DFT results

CuSb3Ta2 (space group P-4m2) by SOGGA → density of states within about 0.2 eV of the Fermi level 0.553 states/eV per atom, shear modulus (Hill average) 85.53 GPa, Young's modulus (Hill average) 215.1 GPa, elastic constant C11 213.5 GPa, elastic constant C12 117.4 GPa, elastic constant C13 98.66 GPa
AgBa2O6Sb (space group I4/m), uniaxial strain ε = +1.2% along [001] by HLE17 → hole mass (harmonic mean over directions) 3.078 m_e
AgCu2I4 (space group P-42m) by MACE-MPA-0 (machine-learned potential) → shear modulus (Hill average) 6.85 GPa, Young's modulus (Hill average) 18.25 GPa, elastic constant C11 24.32 GPa, elastic constant C12 17.21 GPa, elastic constant C13 14.65 GPa, elastic constant C33 21.38 GPa
Pt3Rh2 (space group R-3m) by PBEsol+DMFT → largest lasting moment of a d shell in the paramagnet 0.218 μB, largest instantaneous moment of a d shell 1.323 μB, mass enhancement of the quasiparticles 1.134
Li3N (space group P6/mmm), +2% biaxial strain parallel to (0001) by r2SCAN+D4 → static permittivity 10.5 [measured: unstrained Li3N (P6/mmm): static permittivity 6 (along c, infrared reflectivity)]
AlCo3Nb2 (space group P4/mmm) by r2SCAN+rVV10 → density of states within about 0.2 eV of the Fermi level 0.810 states/eV per atom
Ag3AuO6 (space group P1) by MACE-MPA-0 (machine-learned potential) → volume 13.7 Å³ per atom
C10H10Cl2HgN6O2 (space group P-1), pressure: 4.5 GPa by r2SCAN+D3(BJ) → lattice constant a 3.514 Å, lattice constant b 6.030 Å, lattice constant c 14.09 Å, density 3.011 g/cm³, mean distance to the nearest neighbour 1.268 Å, shortest distance from H to its first shell of neighbours 1.012 Å [measured: C10H10Cl2HgN6O2 (P-1): a = 3.845, b = 6.417, c = 14.854 Å (single crystal, 298 K, single-crystal X-ray diffraction, on the paper's own axes)]
Zn3Pb5S8 (space group Pm) by DFT-HSE06 → calculated smallest direct gap 2.170 eV
Cd3Nb (space group Pm-3m) by MACE-MPA-0 (machine-learned potential) → energy of formation 0.15 eV per atom
C4H3BrN2 (space group P21/c), at 2 GPa by r2SCAN+D3(BJ) → lattice constant a 5.971 Å, lattice constant b 12.05 Å, lattice constant c 6.615 Å, density 2.444 g/cm³, mean distance to the nearest neighbour 1.243 Å, shortest distance from H to its first shell of neighbours 1.082 Å [measured: C4H3BrN2 (P21/c): a = 6.137 Å (single crystal, 193 K, single-crystal X-ray diffraction, on the paper's own axes)]
PtNiF2 (space group R-3m) by rev-vdW-DF2 → volume 14.2 Å³ per atom